formula	symmetry	system	experiment	theory	remark	result
sodium bismuth telluride (NaBiTe2)	I41/amd, #141	[110]–[001] shear strain: +4.5%	-	PBEsol+D3(BJ)	doubtful: the cells may differ in a second way, such as a distortion that only some of them made, so their differences needn't come from the stated change	calculated smallest direct gap 0.618 eV
germanium (Ge)	P43212, #96	-	-	GFN1-xTB (tight binding)	-	calculated smallest direct gap 0.596 eV
Pb6S3SeTe2	C2/m	+1% biaxial strain in the (100) plane, other dimensions held	-	LDA	-	calculated band gap 0.17 eV
Zr6NiZn	Pm-3	+0.8% uniaxial strain along [111]	-	GGA-PBEsol	-	lattice constant a 5.375 Å; density 7.181 g/cm³; mean distance to the nearest neighbour 2.734 Å; shortest distance from Zn to its first shell of neighbours 3.003 Å; longest distance from Zn to its first shell of neighbours 3.024 Å; mean transverse strain -0.357 %
Bi4PO4I	C2/m, #12	(010) in-plane biaxial strain of -2%	-	GGA-PBEsol	-	energy relative to the unstrained cell 5.549 meV/atom; mean in-plane stress, positive in tension -2.282 GPa
InGa2As3	P63mc	on the lattice of InGa2Sb3	-	GGA-PBE	-	elastic constant C44 20.35 GPa; Poisson's ratio (Hill average) 0.003; longitudinal speed of sound in a polycrystal 3.242 km/s; transverse speed of sound in a polycrystal 2.289 km/s; elastic Debye temperature 232.4 K
Hf2S3O	P21, #4	+2.4% (001) biaxial strain, out-of-plane dimension fixed	-	GGA-PBE	-	mean distance to the nearest neighbour 2.310 Å; shortest distance from O to its first shell of neighbours 2.114 Å; longest distance from O to its first shell of neighbours 2.135 Å
KNb4O5F	P4/mmm, #123	-	volume = 13.15 Å³/atom (diffraction)	WC	-	volume 13.1 Å³/atom
Fe5Ni	Cmmm	+2.25% shear strain between [100] and [010]	-	GGA-PBE	-	mean distance to the nearest neighbour 2.464 Å; shortest distance from Fe to its first shell of neighbours 2.459 Å; longest distance from Fe to its first shell of neighbours 2.488 Å
AlB2N3	Cm	at 2 GPa	-	LDA	doubtful	hole mass (harmonic mean over directions) 1.087 m_e
tin(II) oxide (SnO)	Pmn21, #31	uniaxial [001] strain of -1%	-	PET-OMat-S+D3(BJ) (machine-learned potential)	without LO-TO splitting	highest zone-center phonon 463 cm-1
Co2Si-type dinickel germanide	-	(001) in-plane biaxial strain of -1.5%	-	GGA-PBE	-	calculated band gap 0.00 eV
HgZn3S4	P3m1	+3.38% shear strain between [1-100] and [11-20]	-	WC	-	calculated band gap 0.75 eV
MgAl3 intermetallic	Cmmm, #65	-	-	GGA-PBEsol	doubtful: the k-mesh, or the interpolation on it, may be too coarse	density of states within about 0.2 eV of the Fermi level 0.346 states/eV per atom; mean Fermi velocity 10.23 10⁵ m/s
SnGeO3	Amm2, #38	-	-	GGA-PBEsol	-	electron effective mass 0.37 m_e
Pb3SnSeTe3	P4/mmm, #123	-	-	SCAN	-	lowest optical phonon at the zone centre (negative if imaginary) -48.42 cm⁻¹
titanium vanadium tungsten silicide (Ti2VWSi8)	C222, #21	-3% (001) biaxial strain, out-of-plane dimension fixed	-	r²SCAN	doubtful	energy relative to the unstrained cell 37.67 meV/atom
HfZr3CN3	R3m, #160	uniaxial [1-100] strain of +1%	-	PET-OMat-S (machine-learned potential)	-	volume 12.3 Å³/atom
MgZn4O5	R3m	-	-	r²SCAN	-	electron effective mass 0.23 m_e
CrTiN2	P4/mmm	+1.2% uniaxial strain along [001]	-	MACE-MPA-0 (machine-learned potential)	-	volume 8.9 Å³/atom
Hf2SnGeO8	Cmmm, #65	(001) in-plane biaxial strain of -0.5%	-	HSE06@PBE	-	calculated smallest direct gap 3.828 eV
Hf2ZrSiO8	Cmmm, #65	-	-	GGA-PBEsol	-	volume 11.2 Å³/atom
alpha-quartz SiO2	P3221	+1.2% biaxial strain in the (10-10) plane	unstrained SiO2 (P3221): volume = 12.55 Å³/atom (diffraction)	PET-MAD-S 1.6 (machine-learned potential)	-	volume 12.9 Å³/atom
tungsten tin telluride (WSnTe4)	P3m1, #156	-	-	vdW-DF-cx	doubtful: it includes the strain energy of another functional's geometry	formation energy 0.14 eV/atom